## spinel CdAl2O4 (Fd-3m), +1.6% uniaxial strain along [001]
LDA results
cell volume per atom: 10.3 Å³/atom

## PtNi3Ge4 (Pm), +0.5% biaxial strain in the (100) plane
r2SCAN results
density of states N(E) averaged over approximately EF ± 0.2 eV: 0.340 states/eV per atom

## B2NP (Pmm2), at 0.5 GPa
mBJ results
directionally averaged hole effective mass (harmonic mean): 0.554 mₑ

## trigonal AlBN₂ (P3m1, trigonal), +4.5% biaxial strain parallel to (0001), zero out-of-plane strain
PBEsol results
strain energy: 55.12 meV per atom
avg. in-plane stress (+ = tension): 21.86 GPa

## cubic Pb₄C₃Ge (P4̄3m, cubic)
MACE-MPA-0 (machine-learned potential) results
lowest ω_opt(Γ) (< 0 if imaginary): 63.66 cm⁻¹

## orthorhombic ordered Ga₀.₄Al₀.₆Sb (Imm2, orthorhombic), biaxial ε∥ = -2.25%, (100) plane
PET-OMAD-S+D3(BJ) (machine-learned potential) results
strain energy: 9.610 meV per atom
avg. in-plane stress (+ = tension): -2.433 GPa

## wurtzite GaP (P6₃mc, hexagonal), biaxial ε∥ = +0.75%, (0001) plane
PBE results
a: 3.909 Å
c lattice constant: 6.376 Å
density ρ: 3.962 g/cm3
average nearest-neighbor distance ⟨dNN⟩: 2.393 Å
smallest first-neighbour distance of gallium: 2.393 Å
maximum distance from Ga to its first-shell neighbors: 2.394 Å
experimental value: GaP (P63mc): a = 3.839, c = 6.34 Å (nanostructure, powder X-ray diffraction); unstrained GaP (zincblende, F-43m): density = 4.13 g/cm³ (300 K)

## orthorhombic SnPbMg₂S₄ (Cmmm, orthorhombic)
r2SCAN results
cell volume per atom: 22.1 Å³/atom

## Na2HgCl3 (P-3m1)
WC results
ΔEf: -1.37 eV/atom

## trigonal ordered Hf₀.₅Ti₀.₅TaNbC₃ (P3m1, trigonal)
PBEsol results
cell volume per atom: 11.0 Å³/atom

## orthorhombic ordered Sn₀.₅Si₀.₂₅Ge₀.₂₅O₂ (Immm, orthorhombic)
MACE-MPA-0 (machine-learned potential) results
K0: 204 GPa

## orthorhombic Zr₂PbSrO₆ (Pmm2, orthorhombic)
MACE-MPA-0 (machine-learned potential) results
K0: 127 GPa

## trigonal WTaN₂ (P3̄m1, trigonal)
PBE results
cell volume per atom: 10.5 Å³/atom

## tetragonal Tc₂ThSi₂ (I4/mmm, tetragonal)
r2SCAN results
a: 4.285 Å
c lattice constant: 9.688 Å
density ρ: 9.036 g/cm3
average nearest-neighbor distance ⟨dNN⟩: 2.582 Å

## tetragonal Ni (I4/mmm, tetragonal)
PBEsol results
density ρ: 9.297 g/cm3
average nearest-neighbor distance ⟨dNN⟩: 2.399 Å
a: 2.894 Å
c lattice constant: 2.503 Å
⟨d⟩ from the Ni site to its 10 NNs: 2.420 Å
experimental value: Ni (α): density = 8.9 g/cm³ (293 K)

## tetragonal GaLiO₂ (P4/mmm, tetragonal), ε_[001] = +1.6%, uniaxial
PBE+D3 results
remark: doubtful
lowest ω_opt(Γ) (< 0 if imaginary): 163.4 cm⁻¹

## orthorhombic W₃Nb₂ (Fmmm, orthorhombic)
LAK results
remark: doubtful: it includes the strain energy of another functional's geometry
ΔEf: 0.02 eV/atom

## monoclinic Mo₅ZrN₆ (C2/m, monoclinic)
PBEsol results
a: 14.85 Å
b: 2.874 Å
c lattice constant: 5.684 Å
density ρ: 8.966 g/cm3
average nearest-neighbor distance ⟨dNN⟩: 2.148 Å
cell angle beta (conventional cell): 90.07 °

## tetragonal ordered Ba₀.₅Ca₀.₅TiO₃ (P4/mmm, tetragonal), ε_[001] = -2%, uniaxial
PBEsol results
electron effective mass m*: 0.55 mₑ

## MgZnSSe (R3m)
PBEsol results
cell volume per atom: 18.4 Å³/atom

## Na3Ag2V2F13 (C2/m)
r2SCAN results
max. atomic spin moment ms: 1.020 μB

## tetragonal SnHfBaSrO₆ (P4/mmm, tetragonal)
LDA results
computed lowest direct bandgap: 2.114 eV

## monoclinic Ga₅InN₆ (Cm, monoclinic), ε_[001] = +3%, uniaxial
r2SCAN results
cell volume per atom: 12.3 Å³/atom

## HfSi3O8 (P2/m)
SevenNet-l3i5 (machine-learned potential) results
ΔEf: -2.72 eV/atom